Simulation summary

crystal, space group, case, observed, theory, theoretical smallest valence-to-conduction band gap at the same k-point [eV]
magnesium hafnate, R3c, -, -, SCAN, 5.766
In₂Al₃P₂As₃, Imm2, lattice fixed to that of Ga₂Al₃P₂As₃, -, HSE06 hybrid DFT, 2.029
YScGa₄N₆, Cm, biaxially strained by +0.8% in the (100) plane, -, MS2, 2.824
SiC₃, P4̄m2, "+4.5% (001) biaxial strain, out-of-plane dimension fixed", -, HSE06 hybrid DFT, 2.695
In₂YAlN₄, P3m1, biaxially strained by +1.5% in the (0001) plane, -, HSE06@PBE, 1.556
alpha-Ga2O3, R-3c, +1% uniaxial strain along [0001], "unstrained Ga2O3 (corundum, R-3c): smallest direct gap 5.32 eV", HSE06@PBE, 4.529
Pb2Sn2I7Br, -, "sheet, +4% biaxial strain in its plane", -, r2SCAN meta-GGA, 2.612
o-hafnium oxide, Pca2₁, -, HfO2 (phase not stated): smallest direct gap 5.9 eV, DFT (PBEsol), 4.556
1T-HfSe2, P-3m1, -0.8% uniaxial strain along [11-20], "unstrained HfSe2 (1T, P-3m1): smallest direct gap 2.02 eV (reflectivity)", rSCAN, 1.621
1T-hafnium disulfide, -, "+2.4% (0001) biaxial strain, out-of-plane dimension fixed", -, rSCAN, 1.741
LiSr2LaTi4O12, I4/mmm, -, -, r2SCAN0, 4.580
TlPbCl₂Br, Pmma, 1.5 GPa, -, DFT-LDA, 1.471
MgZnSn2O6, R3, on the lattice of MgZnGe2O6, -, HSE06@PBE, 4.785
NaAg₄I₅, C2/m, -, -, revTPSS, 1.518
Al₃PAsSb, P3m1, -, -, HSE06 hybrid DFT, 1.296
rocksalt silicon carbide, Fm3̄m, -, "SiC (3C, F-43m): smallest direct gap 5.8 eV (X5v-X1c critical point transition, assigned with band calculation, reflectivity)", GFN1-xTB (tight binding), 6.025